DFT results

formula & space group & functional & average volume per atom [Å^3/atom] & observed \\
\hline
SnO$_2$ & P6$_3$22 & SevenNet-0 (machine-learned potential) & 24.6 & SnO2 (P42/mnm): volume 11.91 Å³/atom (diffraction) \\
L12 ScIr$_3$ & Pm$\bar{3}$m & DFT-PBE & 15.3 & - \\
B2NAs & P-6m2 & DFT (LDA) & 12.8 & - \\
In3GaS4 & I-42m & DFT-PBEsol & 23.2 & - \\